Pd4ZrW2Ge2Si2 (No. 71) by GGA-PBEsol -> calculated density 10.77 g/cm³, mean nearest-neighbour (NN) spacing 2.481 Å, a-axis length 3.459 Å, unit cell dimension b 7.447 Å, cell length c 13.00 Å, mean bond length between the W site and its 13 nearest neighbours 2.850 Å
Ag3SO4F (No. 215), -3.6% (001) biaxial strain by HSE -> calculated density 5.749 g/cm³, mean nearest-neighbour (NN) spacing 1.895 Å, shortest center-to-vertex distance in the F coordination polyhedron 2.432 Å, maximum first-shell F–neighbour separation r_max 2.889 Å, strain component in the direction normal to (001) 6.129 %
GaRuMnNb (No. 216), -1.5% (001) biaxial strain by GGA-PBEsol -> calculated density 9.749 g/cm³, mean nearest-neighbour (NN) spacing 2.603 Å, shortest center-to-vertex distance in the Nb coordination polyhedron 2.603 Å, maximum first-shell Nb–neighbour separation r_max 2.603 Å, strain component in the direction normal to (001) 1.783 %
Sr3Sb2P (No. 189) by r²SCAN -> calculated density 4.321 g/cm³, mean nearest-neighbour (NN) spacing 2.955 Å, a-axis length 8.604 Å, cell length c 6.442 Å, mean bond length between the Sr site and its 6 nearest neighbours 3.308 Å
Co5Mn4 (No. 139) by r²SCAN -> calculated density 7.808 g/cm³, mean nearest-neighbour (NN) spacing 2.435 Å, a-axis length 8.723 Å, cell length c 2.876 Å, mean bond length between the Mn site and its 8 nearest neighbours 2.549 Å
B5NPSb3 (No. 8) by r²SCAN -> calculated density 5.442 g/cm³, mean nearest-neighbour (NN) spacing 1.937 Å, a-axis length 17.94 Å, unit cell dimension b 3.461 Å, cell length c 4.728 Å, β angle of the conventional unit cell 105.2 °
IrSr3 (No. 182) by r²SCAN -> calculated density 4.650 g/cm³, mean nearest-neighbour (NN) spacing 2.967 Å, a-axis length 7.294 Å, cell length c 7.053 Å, mean bond length between the Ir site and its 6 nearest neighbours 2.967 Å
WF5 (C2/m) by rev-vdW-DF2 -> calculated density 5.582 g/cm³, mean nearest-neighbour (NN) spacing 1.895 Å, a-axis length 9.450 Å, unit cell dimension b 14.24 Å, cell length c 4.984 Å, β angle of the conventional unit cell 98.32 °; vs expt.: a = 9.644, b = 14.321, c = 5.249 Å (293 K, powder XRD, on the paper's own axes)
LaNi4Si (Cmmm) by r²SCAN -> calculated density 7.876 g/cm³, mean nearest-neighbour (NN) spacing 2.461 Å, a-axis length 5.213 Å, unit cell dimension b 8.206 Å, cell length c 3.960 Å, mean bond length between the Si site and its 8 nearest neighbours 2.398 Å
CdPb5Se3Te3 (No. 156) by HSE -> calculated density 7.967 g/cm³, mean nearest-neighbour (NN) spacing 3.095 Å, a-axis length 4.431 Å, cell length c 21.67 Å, mean bond length between the Cd site and its 6 nearest neighbours 2.999 Å
Ru5Mn (No. 38) by GGA-PBEsol -> calculated density 12.04 g/cm³, mean nearest-neighbour (NN) spacing 2.591 Å, a-axis length 4.195 Å, unit cell dimension b 2.670 Å, cell length c 13.80 Å, mean bond length between the Ru site and its 12 nearest neighbours 2.636 Å
SiBiS (C2/m) by r2SCAN+rVV10 -> calculated density 5.626 g/cm³, mean nearest-neighbour (NN) spacing 2.342 Å, a-axis length 14.80 Å, unit cell dimension b 3.265 Å, cell length c 7.179 Å, β angle of the conventional unit cell 113.7 °
RbKAg2Cl6 (P-1), at 8 GPa by r²SCAN -> calculated density 4.180 g/cm³, mean nearest-neighbour (NN) spacing 2.511 Å, shortest center-to-vertex distance in the K coordination polyhedron 2.848 Å, (V − V_0)/V_0 -23.19 %
Hf2S2SeTe (No. 11) by GGA-PBEsol -> calculated density 6.774 g/cm³, mean nearest-neighbour (NN) spacing 2.593 Å, a-axis length 6.567 Å, unit cell dimension b 3.683 Å, cell length c 12.77 Å, β angle of the conventional unit cell 94.71 °
Ru2CuAg3 (No. 38) by GGA-PBEsol -> calculated density 11.04 g/cm³, mean nearest-neighbour (NN) spacing 2.603 Å, a-axis length 4.631 Å, unit cell dimension b 2.603 Å, cell length c 14.71 Å, mean bond length between the Ru site and its 12 nearest neighbours 2.759 Å
In4NAsP2 (No. 156) by r²SCAN -> calculated density 5.344 g/cm³, mean nearest-neighbour (NN) spacing 2.423 Å, a-axis length 4.053 Å, cell length c 13.32 Å, mean bond length between the P site and its 4 nearest neighbours 2.524 Å